Calculated properties

DFT (r2SCAN) gives trigonal SrAlGeH (P3m1) a calculated VBM–CBM gap of 0.91 eV. DFT (LDA) predicts that orthorhombic ordered Hf0.25Ti0.75O2 (Cmmm) ((001) biaxial strain, ε = +1%) has a calculated VBM–CBM gap of 1.93 eV. rev-vdW-DF2 predicts that monoclinic MoSn2S6 (C2/m) (-1% uniaxial deformation along [100]) has a calculated VBM–CBM gap of 0.00 eV. mBJ gives monoclinic Ga6AlP2As5 (Cm) a calculated VBM–CBM gap of 1.72 eV. Experimentally, MgGeN2 (Pna21) has a band gap of 4.28 eV (film, optical transmittance). HSE06@PBE predicts that orthorhombic magnesium germanium nitride has a calculated VBM–CBM gap of 4.09 eV. DFT-PBEsol predicts that cubic MgMnO3 (Pm-3m) has a calculated VBM–CBM gap of 0.00 eV. HSE06@PBE gives rhombohedral Hf3Si3N8 (R3) a calculated VBM–CBM gap of 4.05 eV. When NiS (hexagonal NiAs-type, low-temperature phase, P63/mmc) is measured, the band gap is 0.15 eV (single crystal, optical reflectivity). RPBE predicts that NiS (Fm-3m) has a calculated VBM–CBM gap of 0.00 eV. r2SCAN+rVV10 gives L12 CdPt3 (with the lattice vectors of MnPt3) a calculated VBM–CBM gap of 0.00 eV. In experiments on unstrained KNiF3 (cubic perovskite, Pm-3m), the band gap is 6.2 eV (approximate value). hybrid DFT (HSE06) predicts that perovskite KNiF3 (Pm-3m) (+1.6% biaxial strain in the (001) plane, other dimensions held) (remark: doubtful) has a calculated VBM–CBM gap of 0.00 eV. Measurements on W0.5Mo0.5Se2 (monolayer, P63/mmc) find an optical gap of 1.63 eV (monolayer, 12 K, photoluminescence). HSE03 gives hexagonal ordered W0.5Mo0.5Se2 (P-6m2) a calculated VBM–CBM gap of 1.13 eV. HSE03 gives cubic Na3SbSe4 (I-43m) (-1% biaxial strain in the (001) plane) a calculated VBM–CBM gap of 1.57 eV. hybrid DFT (HSE06) gives ilmenite-type manganese metastannate ((0001) biaxial strain, ε = -3%) a calculated VBM–CBM gap of 2.27 eV. GW (G0W0 from PBEsol) predicts that 3R-molybdenum disulphide (R3m) ((0001) biaxial strain, ε = -0.5%) has a calculated VBM–CBM gap of 1.14 eV. hybrid DFT (HSE06) gives hexagonal Ni2SbBr (P-6m2) a calculated VBM–CBM gap of 0.00 eV. DFT (LDA) gives CoPdGe2 (P21) (on the lattice of RuPdGe2) a calculated VBM–CBM gap of 0.00 eV. r2SCAN+SOC gives rhombohedral Ti4HfCN4 (R3m) a calculated VBM–CBM gap of 0.00 eV. DFT-PBEsol predicts that orthorhombic CuAl5 (Pmmn) (4.5 GPa) has a calculated VBM–CBM gap of 0.00 eV. DFT-PBE predicts that monoclinic CSi2 (C2/m) ((100) biaxial strain, ε = -1.6%) has a calculated VBM–CBM gap of 0.00 eV. hybrid DFT (HSE06) gives rhombohedral ScAl2GaO6 (R3) a calculated VBM–CBM gap of 6.60 eV. r2SCAN0 gives cubic ordered Mg0.75Zn0.25S (Pm-3m) (under biaxial strain of -2.25% in the (001) plane, other dimensions fixed) (remark: doubtful: the step to a band edge, which was taken from another method's bands, may not hold here) a calculated VBM–CBM gap of 2.22 eV. Experimentally, Cd0.25Zn0.75O (alloy, P63mc) has a band gap of 2.46 eV (film, near-band-edge luminescence). HSE06@PBE gives monoclinic ordered Cd0.25Zn0.75O (Pm) (-1% uniaxial deformation along [010]) a calculated VBM–CBM gap of 1.94 eV. Measurements on MgZn2O3 (alloy, P63mc) find a band gap of 3.99 eV (film, optical transmission). revPBE predicts that tetragonal MgZn2O3 (I-4m2) has a calculated VBM–CBM gap of 1.41 eV. DFT-PBEsol gives PdNi7 (C2/m) a calculated VBM–CBM gap of 0.00 eV.